Calculated properties

compound, space group, case, method, remark, average volume per atom [Å^3/atom], expt.
TiMoN2, No. 164, at a pressure of 15 GPa, PW91, -, 9.5, -
Si4GeSn3, No. 160, "(0001) biaxial strain, ε = -1.6%", DFT-PBEsol, -, 24.7, -
Pt2CuAl, No. 123, uniaxially strained by +3% along [110], DFT (LDA), -, 13.5, -
BaMgAs, No. 139, -, DFT-PBEsol, doubtful: it relaxed to a cell whose proportions differ from the given one's by over 8%, 28.1, -
Ge2SiN4, No. 6, -, DFT-PBEsol, -, 11.7, -
Nd2BiO2, No. 139, "(001) biaxial strain, ε = +1%", DFT-PBEsol, -, 21.2, -
Ru4C, No. 221, -, DFT-r2SCAN, -, 12.6, -
ScAuGe, No. 186, at a pressure of 5 GPa, PET-MAD-S 1.6 (machine-learned potential), -, 17.8, ScAuGe (P63mc) at ambient pressure: volume = 18.34 Å³/atom (diffraction)
ScSbSeTe2, No. 44, -, DFT-PBEsol, -, 26.9, -
L10 FeNi, -, "(001) biaxial strain, ε = -1%", PET-OMat-S (machine-learned potential), -, 11.1, unstrained FeNi (P4/mmm): volume = 11.49 Å³/atom (diffraction)
Cs3HoBr6, No. 225, at a pressure of 1.5 GPa, MACE-MPA-0 (machine-learned potential), -, 43.6, -
NbW, No. 221, -, DFT-PBEsol, -, 16.5, -
Ti3O5, No. 12, "(100) biaxial strain, ε = +1%", GFN1-xTB (tight binding), -, 10.0, unstrained Ti3O5 (C2/m): volume = 10.93 Å³/atom (diffraction)
TiNb2CN2, No. 156, uniaxially strained by -2.4% along [11-20], DFT-PBEsol, -, 10.2, -
SiGe9, No. 160, -, DFT (LDA), -, 21.9, -
Sc2InN3, No. 71, at a pressure of 6 GPa, DFT-PBE, -, 11.7, -
MgZnO2, No. 31, "(001) biaxial strain, ε = +1.6%", PET-MAD-S 1.6 (machine-learned potential), -, 12.0, -
GeSi3O8, Cmmm, +1.5% biaxial strain in the (010) plane, rigid-ion Morse (force field), -, 8.8, -
WTaC2, No. 123, -, rSCAN, -, 10.7, -
NaFeSn2O6, No. 15, spin polarisation off, DFT-PBEsol, -, 12.1, -
Nb3MoO8, Cmmm, -3% biaxial strain in the (100) plane, SevenNet-0 (machine-learned potential), -, 11.9, -
Si2GeSn, No. 160, uniaxially strained by +2.4% along [1-100], GFN1-xTB (tight binding), -, 25.3, -
alpha-ZrSi, -, "(010) biaxial strain, ε = -1.5%", PET-OMAD-S (machine-learned potential), -, 17.0, unstrained ZrSi (Pnma): volume = 17.41 Å³/atom (diffraction)
Na2Mn2PAs, P4mm, spins alternating (110) planes, DFT-PBEsol, -, 17.3, -